Computed values

zirconium platinum silicide ZrPtSi (space group P6_3mc) by DFT (r2SCAN) => unit-cell parameter a 4.219 angstrom, cell parameter along the c axis 6.691 angstrom
uranium cobalt arsenide UCoAs2 (space group P4/nmm), (100) face, thickness t = 3.9 Å by DFT (PBEsol) => computed bandgap 0.00 eV
intermetallic Fe3Co2Ni7 (001) (space group C2), thickness t = 6.0 Å by DFT (r2SCAN) (remark: doubtful) => DOS spin polarization near E_F -80.62 %
intermetallic La3Ag2Al4 (space group C2/m) by vdW-DF-C09 (remark: doubtful: it includes the strain energy of another functional's geometry) => formation enthalpy -0.40 eV/atom
Mg4Nb4Fe3RuNi4 (space group P-43m) by DFT (r2SCAN) => average volume per atom 13.9 A^3/atom
potassium mercury tin selenide K2HgSnSe4 (space group I-42m), (100) face, thickness t = 12.0 Å by hybrid DFT (HSE06) => electron affinity χ 3.56 eV
Al2O3 (space group P21/c) by HISS => computed maximum bandgap in the neighbourhood of the Fermi energy 7.513 eV, computed electronic gap between occupied and empty levels 7.513 eV [observed: Al2O3 (R-3c): band gap = 8.8 eV]
BaSrZn2SiSn (11-20) (space group P3m1), thickness t = 4.4 Å by vdW-DF2 => computed minimum direct energy gap 0.721 eV
calcium ruthenium silver oxide Ca2RuAgO6 (space group R3), point defect K_Ca (site 1 of 2), 1 out of 14 by MS-B86bl (remark: doubtful: it includes the strain energy of another functional's geometry) => energy of substitution 4.14 eV
LiNbO3-type ZnSnO3 (space group R3c), point defect Pd_Zn, 1 out of 8 by evGW0@r2SCAN => computed maximum bandgap in the neighbourhood of the Fermi energy 1.669 eV, computed electronic gap between occupied and empty levels 1.669 eV [observed: undoped ZnSnO3 (R3c): band gap = 3.4 eV]
VSnS2Se2 (space group Pm), sheet, 1 layer by DFT-LDA => net magnetization 0.13 μB/atom
strontium calcium sulfide Sr3CaS4 (space group Cmmm), point defect P_S (next to 1 Ca and 5 Sr), 1 out of 16 by AK13 => total magnetization of the cell 1 μB
intermetallic Pt2Cu3 (space group Pm), point defect Cu_Pt^{0} (site 1 of 4), copper-rich, 30 atoms/cell by r2SCAN+SOC (remark: doubtful: it includes the strain energy of another functional's geometry) => formation energy E_f -0.17 eV
tantalum molybdenum sulfide TaMoS4 (space group R3m) by DFT-LDA => near-Fermi-level density of states (DOS, window half-width ≈ 0.4 eV) 0.348 states/eV per atom
calcium nickel antimonide Ca6NiSb2 (space group P-62m) by SevenNet-l3i5 (machine-learned potential) => formation enthalpy -0.62 eV/atom
NaZrS2 (space group R-3m), (11-20) surface, 3.6 Å film by TM => workfunction 3.37 eV
ZrNb2Si2C5 (space group P3m1), Sn substituting for C (next to 4 Nb), 1 in 20 by DFT (r2SCAN) => near-Fermi-level density of states (DOS, window half-width ≈ 0.4 eV) 0.242 states/eV per atom
intermetallic V11Ir (space group C2/m), point defect v_V^{0} (site 2 of 5), supercell of 24 atoms by hybrid DFT (HSE06) => near-Fermi-level density of states (DOS, window half-width ≈ 0.4 eV) 0.927 states/eV per atom
intermetallic Nb3MoRu2 (space group P4/mmm) by PET-OMat-S (machine-learned potential) => elastic stiffness coefficient c44 65.84 GPa, ν_H 0.353, polycrystalline longitudinal sound velocity 5.676 km/s, transverse wave speed c_T in a polycrystalline solid 2.706 km/s, Debye temperature Θ_D from the average sound velocity 356.7 K
Ag2NiO2 (space group R-3m), N substituting for O, 25% N by PBEsol+DMFT => maximum dynamically screened moment of a d shell in the paramagnetic state 1.300 μB, max. d-shell μ_inst 1.592 μB
Lu2O2Se (11-20) (space group P-3m1), thickness t = 7.4 Å by HSE12 => computed bandgap 3.16 eV
intermetallic Zr2TiZn3, (101)-oriented slab, slab thickness ca. 12 Å, Miller indices {310} in the underlying cubic lattice, Mg substitution at the outermost Zn positions by DFT (r2SCAN) (remark: doubtful: the cells may be in different spin or electronic states, so their differences needn't come from the stated change) => net magnetization 0.25 μB/atom
scandium gallium nitride Sc6Ga2N (space group Fm-3m), (111) face, thickness t = 20.1 Å by DFT-LDA => computed bandgap 0.00 eV
KAcCl4 (space group P4/mmm), neutral Cl vacancy, 24-atom cell by HISS => computed maximum bandgap in the neighbourhood of the Fermi energy 4.894 eV, computed electronic gap between occupied and empty levels 1.147 eV, total magnetization of the cell 1 μB, highest spin magnetic moment among all atomic sites 0.072 μB